Calculations on Al2 B3 N1 P4 (R3m, No. 160) with r²SCAN+SOC yield an average volume per atom of 13.9 Å3/atom. Calculations on C3 Ta2 Ti1 V3 (P3m1, No. 156) with HSE06 hybrid DFT yield an average volume per atom of 12.0 Å3/atom. Calculations on Fe2 Ge1 Si1 Y1 (I4mm, No. 107) with mBEEF (remark: doubtful: it relaxed to a cell whose proportions differ from the given one's by over 8%) yield an average volume per atom of 15.9 Å3/atom. With DFT (PBEsol), we obtain for Hf1 Ta1 V1 (Imma, No. 74) an average volume per atom of 17.5 Å3/atom. Calculations on ordered AgGe₀.₅Sn₀.₅ (P4/mmm, No. 123) with SCAN+rVV10 yield an average volume per atom of 19.3 Å3/atom. Calculations on Au1 V1 (P4/nmm, No. 129) (at 16 GPa) with r2SCAN meta-GGA yield an average volume per atom of 14.4 Å3/atom. Calculations on Cr1 N1 Y2 (R3̄m, No. 166) with MS-B86bl yield an average volume per atom of 20.7 Å3/atom. Calculations on ZrTiCu (I4mm) with r²SCAN+SOC yield an average volume per atom of 17.2 Å3/atom. With r2SCAN meta-GGA, we obtain for Se4 Sn1 Zr1 (I4̄, No. 82) an average volume per atom of 33.0 Å3/atom. Calculations on Al3 Au1 Mg3 Si2 (P6̄2m, No. 189) with TM yield an average volume per atom of 17.2 Å3/atom. With r²SCAN+rVV10, we obtain for NbCu2 (P6/mmm) an average volume per atom of 13.6 Å3/atom. With DFT (PBEsol), we obtain for ordered Mg₀.₅Cd₀.₅Te (R3m, No. 160) an average volume per atom of 33.8 Å3/atom. Calculations on Hf1 La1 N2 (R3̄m, No. 166) with HSE06 hybrid DFT yield an average volume per atom of 14.2 Å3/atom. With r²SCAN+SOC, we obtain for LuTiGa (P4/nmm) an average volume per atom of 20.3 Å3/atom. Calculations on Hf1 Ta1 (Fd3̄m, No. 227) with SCAN+rVV10 yield an average volume per atom of 19.0 Å3/atom. With optB86b-vdW, we obtain for Cu5 Y1 (F4̄3m, No. 216) an average volume per atom of 14.3 Å3/atom. In experiments on Cu5 Y1 (P6/mmm), the volume is 14.81 Å³/atom (diffraction).